Calculated properties

When Nb2Co4AlGa in P4/mmm (P4/mmm order with 67% unlike pairs) is calculated with PET-OMat-S (machine-learned potential), the volume per atom is 13.4 Å^3/atom.
When MgZn3Se3Te in R3m is calculated with MACE-MPA-0 (machine-learned potential) (remark: without LO-TO splitting), the highest Γ-point phonon frequency is 278 cm⁻¹.
We ran r2SCAN+rVV10 on C4H8CuN2O4 in P21/c and found that its net spin moment is 0.05 μB/atom.
We ran optB88-vdW on Mn₂Ge in P6₃/mmc, No. 194 (no spin) and found that its DOS near E_F (about ±0.4 eV) is 1.970 states/eV per atom and its ΔE vs. FM start is 270.6 meV per Mn atom.
When Ag₃Cu₃Pt in Cmcm, No. 63 (+1% biaxial strain in the (100) plane) is calculated with optPBE-vdW, the computed energy band gap is 0.00 eV.
We ran r²SCAN on Mg₂Al₂Se₅ in P3̄m1, No. 164 (+3% shear strain between [1-100] and [0001]) and found that its m_e* is 0.21 m₀.
When TaNb₅P₆ in Amm2, No. 38 (-3% biaxial strain in the (100) plane) is calculated with GGA-PBEsol, the computed energy band gap is 0.00 eV.
When Hf6CrOsRu4 in Immm is calculated with GGA-PBEsol, the volume per atom is 16.5 Å^3/atom.
When Sc₆RuTe₂ in P6̄2m, No. 189 (-2.25% uniaxial strain along [1-100], other dimensions held) is calculated with PBEsol+DMFT, the largest lasting magnetic moment of any d shell in the paramagnetic regime is 0.085 μB, the highest instantaneous on-site magnetic moment of the d electrons is 1.475 μB and the quasiparticle mass renormalization is 1.010.
When C₄Br₂F₆Te in C2/c, No. 15 (on the lattice of C4Cl2F6Te) is calculated with r2SCAN+D3(BJ), the m_e* is 3.41 m₀.
When zinc orthotitanate in P4₃22, No. 95 (+1.5% biaxial strain in the (001) plane, other dimensions held) is calculated with HSE06, the computed energy band gap is 4.22 eV. When unstrained Zn2TiO4 (cubic inverse spinel, Fd-3m) is measured, the optical gap is 3.56 eV (direct Tauc plot, phase assigned within multiphase powder, diffuse reflectance Tauc plot).
We ran GGA-PBEsol on Ag₂AlF₅ in Immm, No. 71 and found that its K_0 is 76 GPa.
We ran GGA-PBEsol on Ru₅Rh in C2/m, No. 12 (+1.2% biaxial strain in the (001) plane) and found that its volume per atom is 13.5 Å^3/atom.
We ran GGA-PBEsol on Mn₄Fe₈CoNi in C2, No. 5 (remark: doubtful) and found that its computed energy band gap is 0.00 eV.
When C₈H₁₂N₄ in P1̄, No. 2 (at 2 GPa) is calculated with rVV10 (remark: without LO-TO splitting), the highest Γ-point phonon frequency is 3103 cm⁻¹.
We ran GGA-PBEsol on ScTiHf₂Pd₁₂ in I4/mmm, No. 139 (-0.5% uniaxial strain along [100]) and found that its DOS near E_F (about ±0.4 eV) is 0.181 states/eV per atom, its strain-induced change in total energy is 0.308 meV/atom and its uniaxial tensile stress (negative in compression) is -1.335 GPa.
When C2Br6Se in P21/m (at 3 GPa) is calculated with B3LYP, the computed E_g (direct) is 1.881 eV.
We ran SCAN+rVV10 on CoPt in P4/mmm, No. 123 (on the lattice of RuPt) and found that its DOS near E_F (about ±0.2 eV) is 0.799 states/eV per atom, its mean Fermi speed is 4.505 10⁵ m/s, its spin polarisation of the electronic states near the Fermi level is -61.26 % and its largest local spin magnetic moment μ_spin is 2.232 μB. As measured, CoPt (P4/mmm) has an ordered moment of 1.7 μB (for Co, on a powder).
We ran PET-OMat-S (machine-learned potential) on Pt₂In in P6₃/mmc, No. 194 and found that its volume per atom is 17.3 Å^3/atom.
When C₆H₄Br₂O₂S in Pc, No. 7 (+1% biaxial strain in the (001) plane) is calculated with r2SCAN+D3(BJ), the hole effective mass (harmonic mean over directions) is 4.905 m₀, the strain-induced change in total energy is 0.133 meV/atom and the direction-averaged in-plane stress σ_ip (positive for tension) is 0.182 GPa.
When Mg₅TaO₆ in C2/m, No. 12 is calculated with r²SCAN (remark: doubtful: a missing or small moment may come from starting with too little spin, or none), the ΔE_f is -2.46 eV/atom.
We ran HSE06 on Y₆As₂P₃Te in C2/m, No. 12 and found that its ΔE_f is -1.83 eV/atom.
When C₇H₆IN₃O₄S₂ in P1, No. 1 is calculated with rVV10 (remark: doubtful), the m_e* is 4.37 m₀.
We ran optB88-vdW on InPd₆Te in P4/mmm, No. 123 and found that its volume per atom is 17.1 Å^3/atom.